Calculated properties

NiTi [P21/m] (-1.5% biaxial strain in the (010) plane) was studied in MEAM (force field) (remark: doubtful: it relaxed to a cell whose proportions differ from the given one's by over 8%), where its cell volume per atom equals 13.8 Å^3/atom. Experiment gives unstrained NiTi (P21/m) a volume of 13.69 Å³/atom (diffraction).
CSi5 [I-4m2] was studied in LAK (remark: doubtful: it includes the strain energy of another functional's geometry), where its enthalpy of formation equals 0.26 eV/atom.
AuPdSn2 intermetallic [#164] was studied in PET-OMat-S (machine-learned potential), where its cell volume per atom equals 22.2 Å^3/atom.
Within DFT-r2SCAN, Zn5SeTe4 [Imm2] (+2.25% biaxial strain in the (001) plane, other dimensions held) is found to have a mean distance to the closest neighbouring atom of 2.610 Å, a minimum distance from Zn to its nearest neighbors of 2.504 Å and a distance from zinc to the furthest atom in its first coordination sphere of 2.698 Å.
the cadmium mercury zinc telluride Cd2Hg2ZnTe5 [#160] (+1.5% equibiaxial strain in (0001)) was studied in DFT-PBEsol, where its total energy per atom referenced to zero strain equals 3.386 meV per atom and its average in-plane stress (tensile positive) equals 1.023 GPa.
cubic perovskite SZO (4.5 GPa) was studied in DFT-PBEsol, where its calculated minimum vertical band gap equals 3.591 eV.
Within DFT (LDA), antiperovskite Sc3AlC [Pm-3m] is found to have a calculated E_g of 0.00 eV.
WRe2SnTe8 [Pm] (at 8 GPa) was studied in PBE+D3(BJ), where its cell volume per atom equals 22.5 Å^3/atom.